Calculated properties

Experimentally, unstrained Cl2 Nb1 S2 (C2/m) has a volume of 21.90 Å³/atom (diffraction). PBE+D3(BJ) gives Cl2 Nb1 S2 (space group C2/m) (-2.4% uniaxial strain along [100]) a volume per atom of 21 Å³ per atom.